Experiment gives CaAlSiN3 (Cmc21) an optical gap of 5.3 eV (powder, absorption edge, approximate, diffuse reflection). Experiment gives CaAlSiN3 (orthorhombic, Cmc21) a band gap of 4.91 eV.
Q: What does HSE give for monoclinic CaAlSiN3 (space group P21, monoclinic)?
A: The calculated minimum direct band gap is 4.77 eV and the calculated SOC-corrected band gap is 4.74 eV.

Q: What does HSE give for cubic TiVF6 (space group Fm-3m, cubic)?
A: The calculated minimum direct band gap is 1.42 eV.

Q: What does HSE give for orthorhombic MgNiPtO4 (space group Imma, orthorhombic)?
A: The calculated minimum direct band gap is 2.43 eV and the calculated SOC-corrected band gap is 2.47 eV.

Task: estimate the HSE result for rhombohedral Na2AgYCl6 (space group R3, rhombohedral).
Answer: calculated minimum direct band gap 5.42 eV and calculated SOC-corrected band gap 5.26 eV

Q: What does HSE give for tetragonal Ba5Y8Co4O21 (space group I4/m, tetragonal)?
A: The calculated minimum direct band gap is 3.56 eV.

Q: What does HSE give for monoclinic C15H18NOP (space group P21, monoclinic)?
A: The calculated minimum direct band gap is 4.13 eV and the calculated SOC-corrected band gap is 4.06 eV.

Q: What does r2SCAN+U give for tetragonal AlRhNpO6 (space group P42nm, tetragonal)?
A: The calculated minimum direct band gap is 1.09 eV and the calculated SOC-corrected band gap is 1.11 eV.

Task: estimate the HSE result for tetragonal ScTaSi2O8 (space group I-4m2, tetragonal).
Answer: calculated minimum direct band gap 5.65 eV, calculated SOC-corrected band gap 5.34 eV and calculated minimum direct band gap with spin-orbit coupling 5.62 eV

Q: What does GW (G₀W₀@r2SCAN) give for orthorhombic RhPO4 (space group Imma, orthorhombic)?
A: The calculated minimum direct band gap is 3.18 eV, the spectral weight of the quasiparticle peak at the VBM is 0.72, the CBM quasiparticle weight Z is 0.73, the calculated SOC-corrected band gap is 3.14 eV and the calculated minimum direct band gap with spin-orbit coupling is 3.18 eV.

Q: What does r²SCAN give for monoclinic KNpV2O8 (space group C2/m, monoclinic)?
A: The calculated minimum direct band gap is 0.82 eV and the calculated SOC-corrected band gap is 0.71 eV.

Task: estimate the HSE result for Yb(SeO3)F (space group P-1).
Answer: calculated minimum direct band gap 4.19 eV

Q: What does r2SCAN+U give for Na2InCrF8 (space group Cmmm)?
A: The calculated minimum direct band gap is 3.55 eV.

Q: What does r2SCAN+rVV10 give for monoclinic Al2Te2BrCl (space group Cm, monoclinic)?
A: The calculated minimum direct band gap is 2.74 eV and the calculated SOC-corrected band gap is 2.36 eV.

Q: What does HSE give for AgNi(CO3)2 (space group C2/c)?
A: The calculated minimum direct band gap is 1.83 eV.

Q: What does GW (G₀W₀@r2SCAN) give for BaTi6O13 (space group P-1)?
A: The calculated minimum direct band gap is 4.52 eV, the spectral weight of the quasiparticle peak at the VBM is 0.73, the CBM quasiparticle weight Z is 0.74, the calculated SOC-corrected band gap is 4.48 eV and the calculated minimum direct band gap with spin-orbit coupling is 4.52 eV.

Task: estimate the HSE result for Ca2NiN2 (space group C2/m).
Answer: calculated minimum direct band gap 1.86 eV

Q: What does HSE give for KNaOsCl6 (space group P312)?
A: The calculated minimum direct band gap is 1.64 eV.

Experiment gives Nd2Sn2O7 (Fd-3m) a band gap of 3.5 eV (pyrochlore).
Task: estimate the HSE result for pyrochlore Nd2Sn2O7 (remark: 4f levels left out).
Answer: calculated minimum direct band gap 4.45 eV, calculated SOC-corrected band gap 4.44 eV and calculated minimum direct band gap with spin-orbit coupling 4.44 eV

Task: estimate the r2SCAN+rVV10 result for tetragonal RbLi2PSe4 (space group I-42m, tetragonal).
Answer: calculated minimum direct band gap 1.81 eV

Q: What does HSE give for hexagonal CaCuSb (space group P63/mmc, hexagonal)?
A: The calculated minimum direct band gap is 1.19 eV, the calculated SOC-corrected band gap is 0.10 eV and the calculated minimum direct band gap with spin-orbit coupling is 1.00 eV.

Q: What does HSE give for NaPuVCl6 (space group P-31c)?
A: The calculated minimum direct band gap is 2.79 eV.

Q: What does HSE give for cubic Sr8ON4 (space group F-43m, cubic)?
A: The calculated minimum direct band gap is 1.03 eV and the calculated SOC-corrected band gap is 0.85 eV.

Task: estimate the HSE result for Sr(OH)I (space group Pnma).
Answer: calculated minimum direct band gap 4.87 eV, calculated SOC-corrected band gap 4.72 eV and calculated minimum direct band gap with spin-orbit coupling 4.72 eV

Experimentally, LiBiO3 (Pccn) has an optical gap of 1.8 eV (diffuse reflectance) and an optical gap of 1.7 eV (diffuse reflectance).
Q: What does HSE give for orthorhombic LiBiO3 (space group Pccn, orthorhombic)?
A: The calculated minimum direct band gap is 1.60 eV, the calculated SOC-corrected band gap is 1.64 eV and the calculated minimum direct band gap with spin-orbit coupling is 1.64 eV.

Task: estimate the GW (G₀W₀@r2SCAN) result for orthorhombic ZnBeTe2 (space group Pmn21, orthorhombic).
Answer: calculated minimum direct band gap 3.02 eV, spectral weight of the quasiparticle peak at the VBM 0.79, CBM quasiparticle weight Z 0.81, calculated SOC-corrected band gap 2.77 eV and calculated minimum direct band gap with spin-orbit coupling 2.77 eV

Q: What does HSE give for trigonal NaLaEuF6 (space group P3, trigonal)?
A: The calculated minimum direct band gap is 3.22 eV.

Q: What does HSE give for Rb2ZnPH (space group P21/m)?
A: The calculated minimum direct band gap is 2.69 eV and the calculated SOC-corrected band gap is 2.54 eV.

Experiment gives RuSi4P4 (P1) an optical gap of 1.9 eV (at an unstated temperature, by diffuse reflectance).
Task: estimate the GW (G₀W₀@r2SCAN) result for triclinic RuSi4P4 (space group P1, triclinic).
Answer: calculated minimum direct band gap 2.38 eV, spectral weight of the quasiparticle peak at the VBM 0.75, CBM quasiparticle weight Z 0.78, calculated SOC-corrected band gap 1.94 eV and calculated minimum direct band gap with spin-orbit coupling 2.37 eV

Task: estimate the HSE result for monoclinic KSc(SO4)2 (space group C2/m, monoclinic).
Answer: calculated minimum direct band gap 6.49 eV and calculated SOC-corrected band gap 6.49 eV

Task: estimate the HSE result for orthorhombic Cs2TeS2 (space group Cmc21, orthorhombic).
Answer: calculated minimum direct band gap 2.10 eV, calculated SOC-corrected band gap 2.06 eV and calculated minimum direct band gap with spin-orbit coupling 2.09 eV

Q: What does HSE give for orthorhombic RbB3H8 (space group Cmcm, orthorhombic)?
A: The calculated minimum direct band gap is 7.14 eV and the calculated SOC-corrected band gap is 7.12 eV.

Task: estimate the HSE result for triclinic RbAg2CeCl8 (space group P-1, triclinic).
Answer: calculated minimum direct band gap 0.43 eV